Calculated properties

[r2SCAN0] Hf2ZrTiO8 (space group C2/m, monoclinic), under biaxial strain of -2.25% in the (001) plane: theoretical minimum vertical band gap = 5.248 eV
[PBEsol] GeSc2Te4 (space group I-4m2, tetragonal) (remark: doubtful: the gap is so narrow that the bands may be crossed or inverted): theoretical minimum vertical band gap = 0.081 eV
[HSE06@PBE] ordered Ge0.25Si0.75O2 (space group C2, monoclinic), under biaxial strain of +4.5% in the (001) plane: theoretical minimum vertical band gap = 6.253 eV
[HSEsol] Na3As (space group P6_3/mmc, hexagonal): theoretical minimum vertical band gap = 0.713 eV
[PBEsol] InSbSeTe2, free-standing 2D crystal (remark: doubtful: the gap is so narrow that the bands may be crossed or inverted): theoretical minimum vertical band gap = 0.117 eV
[HSE06@PBE] MgGeN2 (space group R3m): theoretical minimum vertical band gap = 1.474 eV; vs experiment: MgGeN2 (Pna21): band gap 4.28 eV (film, optical transmittance)
[GLLB-SC] SiC (space group R-3m, rhombohedral), uniaxial [11-20] strain of -1.6%: theoretical minimum vertical band gap = 1.984 eV; vs experiment: unstrained SiC (cubic, F-43m): smallest direct gap 6.0 eV (300 K)
[HSE06+D3(BJ)-ATM] ZnSe (space group P6_3mc, hexagonal): theoretical minimum vertical band gap = 2.278 eV; vs experiment: ZnSe (F-43m): band gap 2.8 eV (0 K)
[HSE06@PBE] ordered WSe1.25Te0.75 (space group P3m1, trigonal): theoretical minimum vertical band gap = 1.207 eV
[PBE0@PBE] ordered Ge0.5Si0.5O2 (space group Cmmm, orthorhombic), uniaxial [100] strain of -1.5%: theoretical minimum vertical band gap = 5.893 eV
[GW (G0W0@PBE)] CuAu-ordered Ga2PAs (space group P-4m2), +1% uniaxial strain along [001], other dimensions held: theoretical minimum vertical band gap = 1.567 eV; vs experiment: GaP0.5As0.5 (alloy, F-43m): smallest direct gap 2.04 eV (polycrystal, 1e+17 carriers per cm³, 300 K, electroreflectance)
[PBE] MoSeTe, free-standing 2D crystal: theoretical minimum vertical band gap = 1.282 eV
[PBE0@PBE] ordered Ga0.75Al0.25N (space group P3m1, trigonal), shear strain of +2.4% between the [0001] and [1-100] directions: theoretical minimum vertical band gap = 4.119 eV; vs experiment: Ga0.75Al0.25N (alloy, P63mc): band gap 3.95 eV (film, 106 nm, 300 K, spectroscopic ellipsometry)
[PBEsol] ZrS2 (space group P-3m1, trigonal): theoretical minimum vertical band gap = 1.354 eV
[HSE06@PBE] HfSSe, free-standing 2D crystal: theoretical minimum vertical band gap = 2.624 eV
[HSE06] Cd5BeS3Se3 (space group P3m1): theoretical minimum vertical band gap = 1.693 eV
[HSE06@PBE] InGaP2 (space group P3m1): theoretical minimum vertical band gap = 1.295 eV; vs experiment: Ga0.5In0.5P (alloy, F-43m): band gap 1.85 eV (direct)
[r2SCAN] ordered HgCl0.5I0.5 (space group I4mm, tetragonal): theoretical minimum vertical band gap = 2.825 eV
[PBE0@PBE] ordered Ga0.75Al0.25As (space group P3m1, trigonal): theoretical minimum vertical band gap = 2.043 eV; vs experiment: Ga0.75Al0.25As (alloy, F-43m): band gap 1.81 eV (film, 300 K, direct, reflectivity)
[PBE0@PBE] AlTaO4 (space group C2/m, monoclinic), biaxially strained by -3.6% in the (001) plane, cell otherwise fixed: theoretical minimum vertical band gap = 7.125 eV
[PBE+D3(BJ)] beta-GaS, under biaxial strain of -0.75% in the (0001) plane: theoretical minimum vertical band gap = 1.855 eV; vs experiment: unstrained GaS (hexagonal, P63/mmc): smallest direct gap 3.05 eV
[HSE06@PBE] CsKSn2I6 (space group P4/mmm, tetragonal): theoretical minimum vertical band gap = 0.603 eV
[HSE06] HfSi2O6 (space group C222, orthorhombic), at 3 GPa: theoretical minimum vertical band gap = 6.967 eV
[GW (G0W0@PBE)] ordered Sn0.2Si0.8C (space group P3m1, trigonal), under biaxial strain of -2.4% in the (0001) plane: theoretical minimum vertical band gap = 2.902 eV